When orthorhombic RbKPdBr4 (Pmmm, #47) is calculated with HSE06, the lattice constant a is 4.492 Å, the lattice constant b is 7.500 Å, the lattice constant c is 7.724 Å, the density is 3.514 g/cm³, the mean distance to the nearest neighbour is 2.754 Å and the shortest distance from K to its first shell of neighbours is 3.471 Å.
When PtNi3Si2 (P4mm) is calculated with mBEEF, the energy of formation is -0.6 eV per atom.
When monoclinic ordered Ca2SiSe3.5S0.5 (Pm, #6) (+1.6% biaxial strain in the (100) plane, other dimensions held) is calculated with r2SCAN (remark: without LO-TO splitting), the top optical phonon is 477 cm⁻¹.
We ran rVV10 on monoclinic ReSeS (P2/m, #10) and found that its lowest optical phonon at the zone centre (negative if imaginary) is 17.66 cm⁻¹.
We ran PBEsol on tetragonal Ca2IrH5 (I4mm, #107) and found that its hole mass (harmonic mean over directions) is 1.004 m_e, its shear modulus (Hill average) is 38.79 GPa, its Young's modulus (Hill average) is 94.15 GPa, its elastic constant C11 is 99.63 GPa and its elastic constant C12 is 36.15 GPa.
When tetragonal Na2GeN2 (I4/mmm, #139) is calculated with SOGGA, the lowest optical phonon at the zone centre (negative if imaginary) is 99.92 cm⁻¹.
When cubic ordered Hf0.25Zr0.75C (Pm-3m, #221) is calculated with vdW-DF-cx (remark: doubtful: it includes the strain energy of another functional's geometry), the energy of formation is -1.1 eV per atom.
We ran PBEsol on trigonal In2GaAs2Sb (P-3m1, #164) (+1.12% shear strain between [0001] and [1-100]) and found that its density of states within about 0.2 eV of the Fermi level is 0.472 states/eV per atom, its energy relative to the unstrained cell is 0.268 meV/atom and its shear stress is 0.381 GPa.
When monoclinic LuGaSe2 (Pm, #6) is calculated with r2SCAN, the hole mass (harmonic mean over directions) is 0.128 m_e.
We ran vdW-DF-cx on tetragonal Zr2WSi2 (P4/mbm, #127) and found that its volume is 17 Å³ per atom.
When RbAgTe (P63/mmc) is calculated with HSE06, the computed smallest direct gap is 1.282 eV.
When cubic PbTiF6 (Fm-3m, #225) is calculated with PBEsol (remark: without LO-TO splitting), the top optical phonon is 622 cm⁻¹.
We ran PET-OMat-S (machine-learned potential) on Ta5W (P4/mmm) and found that its volume is 18 Å³ per atom.
We ran r2SCAN on orthorhombic TaPt2 (Cmcm, #63) and found that its volume is 16 Å³ per atom. Experiment gives it a volume of 15.90 Å³/atom (diffraction).
When SnC (R3m) is calculated with r2SCAN, the computed band gap is 1.0 eV.
We ran PBEsol on trigonal AgAlS2 (P3m1, #156) (-0.5% biaxial strain in the (10-10) plane) and found that its energy relative to the unstrained cell is 0.535 meV/atom and its mean in-plane stress, positive in tension is -0.903 GPa.